DFT results

Formula  Space group  Case  Method  Remark  Result  measured
K2ScInO4  P2/m  -  evGW0@r2SCAN  -  calculated smallest direct gap 5.285 eV  -
WGe2  I4/mmm  -  PET-MAD-S 1.6 (machine-learned potential)  -  volume 15.0 Å³ per atom  -
BaMgO2  P4/nmm  at 12 GPa  PBEsol  -  lowest optical phonon at the zone centre (negative if imaginary) 92.76 cm⁻¹  -
ordered Sc1.5In0.5YN3  P3m1  -  BLYP  -  calculated smallest direct gap 1.124 eV  -
CrTiAs2  P-3m1  -  SevenNet-0 (machine-learned potential)  -  highest zone-centre vibration of the computed cell 257.8 cm⁻¹  -
AgCu3  Pmmm  -  PBEsol  -  resistivity at 300 K 2.2 μΩ cm  -
Ba2LuSbO6  Fm-3m  -  r2SCAN0  -  calculated band gap 6.59 eV  -
V2MoCo9  P-3m1  -  HSE06  -  bulk modulus 292 GPa  -
L10 FePt  -  uniaxial strain ε = +2% along [100]  r2SCAN-L  -  net moment 1.69 μB per atom  unstrained FePt (P4/mmm): net moment 1.7 μB/atom
LiI  P-3m1  -0.5% uniaxial strain along [1-100]  HSE06+D3  without LO-TO splitting  top optical phonon 291 cm⁻¹  LiI (Fm-3m): highest zone-centre phonon 144 cm⁻¹ (film, far-infrared transmission)
CdBe5S4Te2  P3m1  -  PBEsol  -  calculated smallest direct gap 1.256 eV  -
Ba2AuCu  R3m  +2.4% uniaxial deformation along [1-100], cell otherwise fixed  HSE06  -  density of states within about 0.2 eV of the Fermi level 0.496 states/eV per atom; mean Fermi velocity 4.086 10⁵ m/s; energy relative to the unstrained cell 3.004 meV/atom; uniaxial stress, positive in tension 1.021 GPa  -
GeF4  I-43m  at 1 GPa  rVV10  -  calculated smallest direct gap 5.018 eV  -
SnGeSi4  P3m1  -  r2SCAN  -  hole mass (harmonic mean over directions) 0.171 m_e  -
ordered Sc0.5In0.25Ga0.25N  Cmmm  (100) plane strained biaxially by +3.6%  TASK  -  calculated band gap 0.77 eV  -
ordered HgS0.25Se0.5Te0.25  I-42m  -  Stillinger-Weber (force field)  -  shear modulus (Hill average) 18.57 GPa; Young's modulus (Hill average) 49.85 GPa; elastic constant C11 71.20 GPa; elastic constant C12 43.26 GPa; elastic constant C13 43.42 GPa; elastic constant C33 70.96 GPa  -
ordered YMn2Sn0.5Si1.5  Amm2  -  PBEsol  -  energy of formation -0.52 eV per atom  -
ordered YSb0.2P0.8  Immm  [010], [001] shear strain component = +4.5%  PBEsol  -  lowest optical phonon at the zone centre (negative if imaginary) 71.43 cm⁻¹  -
Ag2Ga2STe3  C2  -  HSE06  -  lattice constant a 13.06 Å; lattice constant b 6.300 Å; lattice constant c 6.166 Å; density 5.635 g/cm³; mean distance to the nearest neighbour 2.503 Å; β of the conventional cell 116.5 °  -
ordered AuAlSe0.5S1.5  Cm  -  WC  doubtful  hole mass (harmonic mean over directions) 0.605 m_e  -
Ta2MoAlN2  P4/nmm  -  HSE06  -  calculated band gap 0.00 eV  -
Ba2Cu2Cd2S5  C2/m  uniaxial strain ε = -1% along [001]  PET-OMAD-S+D3(BJ) (machine-learned potential)  -  volume 21.0 Å³ per atom  -
Ag2TiCrS4  P2/m  same cell size and shape as Na2TiCrS4  MACE-MPA-0 (machine-learned potential)  -  lowest optical phonon at the zone centre (negative if imaginary) -54.82 cm⁻¹  -
ScAgZnAl  F-43m  +2% biaxial strain in the (001) plane  MACE-MPA-0 (machine-learned potential)  -  lowest optical phonon at the zone centre (negative if imaginary) 109.2 cm⁻¹  -